* CuZn2F6 in P42/mnm: r2SCAN+U largest spin moment within a sphere 0.82 μB, best other order less best altermagnet -1.4 meV per magnetic atom
* Ca2BiIrO6 in R-3: r²SCAN largest spin moment within a sphere 0.77 μB
* Eu2Au3In4 in P-62m: r²SCAN largest spin moment within a sphere 6.89 μB
* olivine ferric orthophosphate in Pnma: r2SCAN+U largest spin moment within a sphere 3.97 μB, mean spin splitting in the top 1 eV of filled states 0.021 eV, mean spin splitting in the bottom 1 eV of empty states 0.003 eV, best other order less best altermagnet 6.7 meV per magnetic atom; vs measured: ordered moment = 4.15 μB (for Fe, at 2 K, by neutron diffraction, on a powder)
* Li6OsO6 in R-3: r²SCAN largest spin moment within a sphere 0.89 μB
* TiV2Pt in Ama2: r²SCAN largest spin moment within a sphere 0.66 μB, best other order less best altermagnet -3.7 meV per magnetic atom
* MnCo6In5 in Cmmm: r²SCAN largest spin moment within a sphere 3.73 μB
* Sr3Ni2O6 in I4/mmm: r2SCAN+U largest spin moment within a sphere 1.14 μB
* PbMnInCl5 in C2/c: r2SCAN+U+rVV10 largest spin moment within a sphere 4.34 μB
* Ca2FeIr2 in Immm: r²SCAN largest spin moment within a sphere 2.96 μB
* Mg3MnTe4 in P-4m2: r2SCAN+rVV10 largest spin moment within a sphere 4.37 μB
* TlTcHBr6 in P1: r2SCAN+rVV10 largest spin moment within a sphere 2.11 μB
* MnVSb2O8 in Cmmm: r2SCAN+U largest spin moment within a sphere 3.39 μB
* Ca3Y3MnS8 in R-3m: r²SCAN largest spin moment within a sphere 4.42 μB
* Li3Ce2ThSe6 in C2/m: r²SCAN largest spin moment within a sphere 1.09 μB
* β-uranium disilicide: r²SCAN largest spin moment within a sphere 2.14 μB